Within PBE, monoclinic HfO4Zr (No. 7) is found to have a calculated largest Eg near the Fermi energy of 3.993 eV and a calculated occupied-unoccupied gap of 3.993 eV.

trigonal AlGaN2 (No. 156) was studied in PBE0@PBE, where its calculated largest Eg near the Fermi energy equals 4.645 eV and its calculated occupied-unoccupied gap equals 4.645 eV.

Within PBE+D3(BJ), beta-InSe is found to have a calculated largest Eg near the Fermi energy of 0.359 eV and a calculated occupied-unoccupied gap of 0.359 eV. In the lab, it shows a band gap of 1.34 eV (as the energy of the lowest free exciton, at 17 K, by optical absorption, on a single crystal).

Within BLYP, a neutral P vacancy (next to 3 Al and 1 Ga) in InGa2Al3P6 (P31m) (36-atom cell) is found to have a calculated largest Eg near the Fermi energy of 0.954 eV and a calculated occupied-unoccupied gap of 0.000 eV.